Computed values

TiTaN (space group P3m1)
functional: DFT (r2SCAN)
phonon-limited basal-plane resistivity at 300 K: 23.63 uOhm cm
phonon-limited electrical resistivity ρ_c at 300 K: 15.07 uOhm cm
electron-phonon coupling constant λ: 0.217
300 K electron mean free path: 12.31 nm

Ca3NSb (space group Pm-3m)
functional: DFT (PBEsol)
harmonic mean of the directional hole effective masses: 0.142 mₑ
Voigt–Reuss–Hill shear modulus: 53.39 GPa
modulus of elasticity (Hill average): 124.6 GPa
single-crystal elastic constant C11: 135.2 GPa
single-crystal elastic constant C12: 26.07 GPa

ε-titanium hydride (space group I4/mmm), under +1.12% shear between [001] and [110]
functional: DFT-LDA
mean density of states in a window of roughly ±0.2 eV centred on E_F: 0.399 states/eV per atom
average Fermi velocity: 2.381 10⁵ m/s
isotropically averaged Drude plasma energy: 3.144 eV
ρ × λ (directional average): 14.68 10⁻¹⁶ Ω m²
strain energy per atom: 0.027 meV atom⁻¹
τ: 0.216 GPa

Ag3In (space group Pmm2)
functional: DFT (PBEsol)
remark: doubtful
average Fermi velocity: 10.18 10⁵ m/s

Nb4Al2CN (space group P-3m1)
functional: DFT (PBEsol)
bulk modulus B: 182 GPa

ordered Sn0.25Si0.75O2 (space group Immm)
functional: SCAN
harmonic mean of the directional hole effective masses: 1.341 mₑ

CsCl-type ScAg
functional: DFT (r2SCAN)
electron-phonon coupling constant λ: 0.378
300 K electron mean free path: 5.364 nm

2H-silicon carbide, under biaxial strain of +2% in the (0001) plane
functional: GW (G0W0 from PBE)
computed direct band gap: 4.702 eV
experiment: unstrained SiC (cubic, F-43m): smallest direct gap = 6.0 eV (300 K)

CdCl2 (space group R-3m), at 3 GPa
functional: PBE+D3
cell volume per atom: 22.9 Å3/atom
experiment: CdCl2 (R-3m) at ambient pressure: volume = 24.94 Å³/atom (diffraction)

zinc-blende gallium arsenide, under biaxial strain of -1.5% in the (111) plane
functional: GFN1-xTB (tight binding)
strain energy per atom: 3.994 meV atom⁻¹
avg. in-plane stress (+ = tension): -1.837 GPa

WTaC2 (space group Pmm2)
functional: PW91
mean density of states in a window of roughly ±0.2 eV centred on E_F: 0.606 states/eV per atom
average Fermi velocity: 3.683 10⁵ m/s

Ta2HfC3 (space group I4/mmm)
functional: MACE-MPA-0 (machine-learned potential)
Voigt–Reuss–Hill shear modulus: 231.0 GPa
modulus of elasticity (Hill average): 566.0 GPa
single-crystal elastic constant C11: 645.6 GPa
single-crystal elastic constant C12: 230.8 GPa
single-crystal elastic constant C13: 155.7 GPa
single-crystal elastic constant C33: 713.9 GPa

2H-SnS2 (space group P-3m1), +1% biaxial strain in the (0001) plane
functional: PBE+D3(BJ)
effective mass of electrons: 0.39 mₑ

rock-salt HfN (space group Fm-3m), at 1.5 GPa
functional: DFT (r2SCAN)
cell volume per atom: 11.5 Å3/atom
experiment: HfN (Fm-3m) at ambient pressure: volume = 11.53 Å³/atom (diffraction)

ordered Cs0.5K0.5H (space group P4/mmm)
functional: DFT (PBEsol)
effective mass of electrons: 0.51 mₑ

HfSiC2 (space group R3m), +2% uniaxial strain along [0001], other dimensions held
functional: DFT (PBEsol)
remark: doubtful
effective mass of electrons: 0.63 mₑ